Calculated properties

We ran PBEsol on a sheet of TaS2 (remark: without LO-TO splitting) and found that its highest-frequency Γ mode without LO–TO splitting is 394 cm-1.
We ran PBEsol on trigonal HfO2 in P3_221 and found that its V/N is 24.3 Å^3/atom. Experiment gives HfO2 (P21/c) a volume of 11.53 Å³/atom (diffraction).
We ran SevenNet-0 (machine-learned potential) on tetragonal IrNi3CuAl5 in P4mm and found that its Voigt–Reuss–Hill shear modulus is 27.68 GPa, its modulus of elasticity (Hill average) is 78.47 GPa, its single-crystal elastic constant C11 is 177.9 GPa, its single-crystal elastic constant C12 is 149.9 GPa, its single-crystal elastic constant C13 is 145.5 GPa and its single-crystal elastic constant C33 is 186.6 GPa.
We ran PBEsol on rhombohedral Zr3Si3N8 in R-3m and found that its static relative permittivity is 31.2.
We ran PBE+D3(BJ) on trigonal HfSnSe4 in P-3m1 and found that its V/N is 25.0 Å^3/atom.
When ZrTe2 in P-3m1 is calculated with PBE+D3(BJ), the cell length a is 3.866 Å, the c-axis length is 6.518 Å, the D_calc is 6.820 g/cm³ and the mean NN distance is 2.881 Å. When it is measured, a = 3.95, c = 6.63 Å (octahedral, metal-rich sample) and the density is 6.38 g/cm³.
We ran optB86b-vdW on hexagonal ScAgSn in P-62m (remark: doubtful: it includes the strain energy of another functional's geometry) and found that its heat of formation is -0.50 eV per atom.
When tetragonal ordered Zr0.5Ti0.5O2 in P-4m2 (P = 6 GPa) is calculated with PBEsol, the calculated minimum direct band gap is 2.478 eV. When Zr0.5Ti0.5O2 (alloy, Pbcn) at ambient pressure is measured, the band gap is 3.65 eV (diffuse reflectance at room temperature).